First-principles data

Formula  Symmetry  Case  Functional  Result  expt.
clinopyroxene ZnSiO3  -  T/K = 300  DFT-r2SCAN  lattice thermal conductivity 3.3 W/(m K); lattice thermal conductivity without isotope scattering 3.3 W/(m K); phonon thermal conductivity κ_ph in grains of size 100 nm 2.8 W/(m K); lattice contribution to the thermal diffusivity 1.3 mm²/s; isochoric volumetric heat capacity 2.52 MJ/(m³ K); anharmonic linewidth/frequency (heat-capacity-weighted, %) 3.1  -
LiPr2OsO6  P21/c  at 300 K  DFT-r2SCAN  lattice thermal conductivity 3.7 W/(m K); lattice thermal conductivity without isotope scattering 3.7 W/(m K); phonon thermal conductivity κ_ph in grains of size 100 nm 2.6 W/(m K); lattice contribution to the thermal diffusivity 1.4 mm²/s; isochoric volumetric heat capacity 2.67 MJ/(m³ K); anharmonic linewidth/frequency (heat-capacity-weighted, %) 3.2  -
anti-bixbyite Zn3N2  -  T/K = 300  DFT-r2SCAN  lattice thermal conductivity 2.9 W/(m K); lattice thermal conductivity without isotope scattering 2.9 W/(m K); phonon thermal conductivity κ_ph in grains of size 100 nm 2.1 W/(m K); lattice contribution to the thermal diffusivity 0.97 mm²/s; isochoric volumetric heat capacity 3.01 MJ/(m³ K); anharmonic linewidth/frequency (heat-capacity-weighted, %) 4.3  -
SnIn2NiO6  R3  T/K = 300  r2SCAN+U  lattice thermal conductivity 11 W/(m K); lattice thermal conductivity without isotope scattering 11 W/(m K); phonon thermal conductivity κ_ph in grains of size 100 nm 5.7 W/(m K); lattice contribution to the thermal diffusivity 4.1 mm²/s; isochoric volumetric heat capacity 2.73 MJ/(m³ K); anharmonic linewidth/frequency (heat-capacity-weighted, %) 1.6  -
MgMnSnO4  Imma  at 600 K  r2SCAN+U  lattice thermal conductivity along the a axis 7.3 W/(m K); LTC along the b-axis 9.1 W/(m K); κ_L along c 7.2 W/(m K)  -
La2CoTiO6  P21/c  at 600 K  r2SCAN+U  lattice thermal conductivity 2.2 W/(m K); lattice thermal conductivity without isotope scattering 2.2 W/(m K); phonon thermal conductivity κ_ph in grains of size 100 nm 1.8 W/(m K); lattice contribution to the thermal diffusivity 0.69 mm²/s; isochoric volumetric heat capacity 3.16 MJ/(m³ K); anharmonic linewidth/frequency (heat-capacity-weighted, %) 6.8  -
GaNiAgF6  P-31c  T/K = 300  r2SCAN+U  lattice thermal conductivity along the a axis 2.5 W/(m K); LTC along the b-axis 2.5 W/(m K); κ_L along c 1.1 W/(m K)  -
Zr2FeS4  Cm  T/K = 300  DFT-r2SCAN  lattice thermal conductivity along the a axis 8.9 W/(m K); LTC along the b-axis 14 W/(m K); κ_L along c 11 W/(m K)  -
PtCuF6  Cc  T/K = 600  DFT-r2SCAN  lattice thermal conductivity along the a axis 1.7 W/(m K); LTC along the b-axis 1.7 W/(m K); κ_L along c 1.7 W/(m K)  -
AgAsO2  C2  at 300 K  DFT-r2SCAN  lattice thermal conductivity along the a axis 1.2 W/(m K); LTC along the b-axis 1.3 W/(m K); κ_L along c 1.3 W/(m K)  -
monazite-type PrPO4  -  T/K = 600  DFT-r2SCAN  lattice thermal conductivity along the a axis 2.5 W/(m K); LTC along the b-axis 2.0 W/(m K); κ_L along c 2.3 W/(m K)  -
SnS2  R-3m  T/K = 300  r2SCAN+rVV10  lattice thermal conductivity 10 W/(m K); lattice thermal conductivity without isotope scattering 11 W/(m K); phonon thermal conductivity κ_ph in grains of size 100 nm 6.4 W/(m K); lattice contribution to the thermal diffusivity 6.4 mm²/s; isochoric volumetric heat capacity 1.62 MJ/(m³ K); anharmonic linewidth/frequency (heat-capacity-weighted, %) 1.9  SnS2 (P-3m1): thermal conductivity = 3.45 W/(m K) (nanostructure, 16 nm, in the basal plane, 295 K, microfabricated thermoelectric measurement platform)